| formula | space group | method | theoretical energy gap [eV] | experiment |
|---|---|---|---|---|
| CuAl₂AsSe₂ | I-4m2, no. 119 | DD-RSH-CAM with spin-orbit coupling | 2.26 | - |
| Ag3CuS2 | I41/a | DD-r2SCANH with spin-orbit coupling | 2.00 | Ag3CuS2 (room-temperature tetragonal, I41/amd): band gap 1.05 eV (powder, 300 K, diffuse reflectance) |